According to r2SCAN+rVV10, NaPaO3 (#161) has a computed band gap E_g of 3.55 eV.
At the HSE level, Mg3Sb2 (P-3m1) shows a computed band gap E_g of 0.61 eV. Measurements on it find a band gap of 0.82 eV (0 K).
According to HSE, AgInSiS4 (#82) has a computed band gap E_g of 2.90 eV.
According to HSE, Li2CdSiO4 (#121) has a computed band gap E_g of 4.36 eV.
At the GGA-PBEsol level, hexagonal ZrRuAs shows a computed band gap E_g of 0.00 eV. Measurements on it find a band gap of 0 eV (Fe2P type, a metal, no gap).
At the GGA-PBEsol level, K2LiS (#129) shows a computed band gap E_g of 0.00 eV.
At the HSE level, aluminium antimonate (#13) shows a computed band gap E_g of 4.32 eV.
At the r²SCAN level, Sc4CS3 (Cmmm) shows a computed band gap E_g of 0.00 eV.
At the r2SCAN+rVV10 level, K2(N3)Cl (#166) shows a computed band gap E_g of 4.65 eV.
According to HSE, SrZn2N2 (#164) has a computed band gap E_g of 1.72 eV. Experiment gives it a band gap of 1.6 eV (powder).
According to HSE, sodium magnesium trifluoride (#221) has a computed band gap E_g of 8.41 eV.
At the HSE level, Sn6SiO8 (#216) shows a computed band gap E_g of 2.08 eV.